ordered SnS0.25Se1.75 in #156 by r²SCAN => electron effective mass m* 0.35 m0
ordered Ga0.5Al0.5N in #115 by PET-OMat-S (machine-learned potential) => cell volume per atom 11.2 Å³/atom
BaNiCu in #187 by GGA-PBEsol => elastic stiffness constant C13 33.46 GPa, elastic stiffness constant C33 76.82 GPa, elastic stiffness constant C44 24.04 GPa, Drude plasma energy ħω_p averaged over directions 3.629 eV, intraband plasma frequency ωp (E ∥ ab) 3.991 eV, bare c-axis plasma frequency ωp,c 2.767 eV
MnCo7 in Fm-3m by TM => DOS near EF (about ±0.2 eV) 0.870 states/eV per atom, spin polarization near EF -38.68 %, largest single-site spin moment (m_max) 2.924 Bohr magnetons
LaPd2Ga in #166 by r²SCAN => E_form -0.87 eV atom⁻¹
V4AlSnC2 in #187 by GGA-PBEsol => E_form -0.49 eV atom⁻¹
SiGe in P63mc, -0.5% biaxial strain in the (10-10) plane by PET-MAD-S 1.6 (machine-learned potential) (remark: without LO-TO splitting) => highest-frequency Γ mode without LO–TO splitting 416 cm⁻¹ [experimental value: Si0.5Ge0.5 (diamond-type random alloy, Fd-3m): highest zone-centre phonon = 490 cm⁻¹ (film, 300 K, Raman scattering)]
Rb2LiYI6 in #225 by r²SCAN => lowest zone-center optical phonon frequency (negative if imaginary) -27.52 cm⁻¹
GaAlB2Sb4 in #38 by r²SCAN => density ρ 5.377 g/cm3, average nearest-neighbor distance 2.422 Å, length of lattice vector a 3.998 Å, lattice constant b 7.995 Å, unit-cell edge length c 11.70 Å, average of the 4 shortest interatomic distances from the Sb site 2.482 Å
LiNbS3 in #38 by PET-OMAD-S (machine-learned potential) => E_form -0.82 eV atom⁻¹
HfPd6Zn in P4/mmm, +1.5% biaxial strain in the (001) plane, other dimensions held by WC => DOS near EF (about ±0.2 eV) 0.843 states/eV per atom
TaRhNi in #194 by PET-OMat-S (machine-learned potential) => cell volume per atom 14.1 Å³/atom